First-principles data

We ran TPSS on HfMoGe$_{2}$ (R-3m, #166) and found that its volume is 18.1 Å³ per atom. We ran LAK on InGaN$_{2}$ (R-3m, #166) (P = 3 GPa) and found that its volume is 11.1 Å³ per atom. When Ag2Ga2Te3S (C2) is calculated with PET-OMAD-S+D3(BJ) (machine-learned potential), the volume is 26.0 Å³ per atom. We ran DFT (LDA) on CdI2-type VI$_{2}$ ([1-100] axis strained uniaxially by +3%) and found that its volume is 29.6 Å³ per atom. When Co2Fe3 (C2/m) is calculated with MEAM (force field), the volume is 11.5 Å³ per atom. When TiSi$_{3}$C$_{4}$ (Amm2, #38) (-1% isotropic strain within the (001) plane) is calculated with PET-OMat-S (machine-learned potential), the volume is 11.1 Å³ per atom. We ran DFT-PBEsol on D022-TiGa$_{3}$ (I4/mmm, #139) and found that its volume is 15.2 Å³ per atom. When TiGa3 (I4/mmm) is measured, the volume is 15.67 Å³/atom (diffraction). When MgZr$_{3}$N (Pmmm, #47) is calculated with r²SCAN+rVV10, the volume is 19.0 Å³ per atom. We ran PET-OMAD-S (machine-learned potential) on MgZnCdSe$_{2}$Te (Cm, #8) and found that its volume is 27.5 Å³ per atom. When CsNO$_{2}$ (Imm2, #44) is calculated with rVV10, the volume is 24.5 Å³ per atom. We ran r²SCAN+D3(BJ) on L12-ordered Au$_{3}$Cu ([111] axis strained uniaxially by -4.5%) and found that its volume is 16.0 Å³ per atom. In the lab, unstrained Au3Cu (Pm-3m) shows a volume of 15.76 Å³/atom (diffraction). When Ca$_{3}$YLu$_{2}$Ni$_{6}$ (Cmmm, #65) is calculated with DFT-PBEsol, the volume is 18.4 Å³ per atom. We ran DFT-HSE06 on Sn$_{2}$Ge$_{9}$Si (P3m1, #156) and found that its volume is 24.6 Å³ per atom. We ran DFT-r2SCAN on ZrMnFeP$_{2}$ (F222, #22) and found that its volume is 12.9 Å³ per atom. We ran r²SCAN+D3(BJ) on Hf2TiSSe5 (Cm) (at 3 GPa) and found that its volume is 22.0 Å³ per atom. We ran DFT-PBEsol on Hf$_{3}$ZrN$_{4}$ (Cmmm, #65) and found that its volume is 11.5 Å³ per atom. When Hg$_{4}$Cu$_{4}$As$_{3}$P (I4mm, #107) is calculated with DFT-HSE06, the volume is 18.2 Å³ per atom. We ran MS-B86bl on IrPt (I4$_{1}$/amd, #141) and found that its volume is 14.4 Å³ per atom. When ZrGaGe$_{2}$ (I4/mmm, #139) is calculated with DFT-r2SCAN, the volume is 17.8 Å³ per atom. When B2 MgSc (Pm-3m) is calculated with PET-OMAD-S (machine-learned potential), the volume is 22.6 Å³ per atom. We ran DFT-r2SCAN on Zr$_{2}$NiSi (P2$_{1}$/m, #11) and found that its volume is 17.5 Å³ per atom. When ZnCdTe2 (Cm) is calculated with DFT-PBEsol, the volume is 30.9 Å³ per atom. When AcAgOSe (P4/nmm, #129) is calculated with DFT (LDA), the volume is 19.8 Å³ per atom. We ran DFT (LDA) on CsK$_{3}$H$_{4}$ (I4/mmm, #139) (+1.6% isotropic strain within the (001) plane) and found that its volume is 23.5 Å³ per atom. When In$_{4}$GaP$_{4}$Sb (Imm2, #44) (P = 3 GPa) is calculated with DFT-HSE06, the volume is 25.2 Å³ per atom. We ran mBEEF on MgBe$_{2}$ZnS$_{4}$ (P-42m, #111) and found that its volume is 17.6 Å³ per atom. We ran DFT-PBEsol on LiAgBiAsO$_{6}$ (R3, #146) and found that its volume is 12.6 Å³ per atom. We ran SevenNet-0 (machine-learned potential) on Tl$_{2}$PtBr$_{5}$Cl (I4mm, #107) and found that its volume is 31.4 Å³ per atom. When InGaPAs (Pmm2, #25) is calculated with DFT-r2SCAN, the volume is 24.2 Å³ per atom. We ran DFT-r2SCAN on γ′-Pt$_{3}$Al (+0.8% isotropic strain within the (110) plane) and found that its volume is 14.8 Å³ per atom. We ran DFT-HSE06 on ZrCu2In (Pmmm) and found that its volume is 17.1 Å³ per atom. In the lab, ZrCu2In (Fm-3m) shows a volume of 16.15 Å³/atom (diffraction). We ran DFT-PBEsol on La$_{3}$In$_{2}$Ga (P-3m1, #164) and found that its volume is 28.2 Å³ per atom.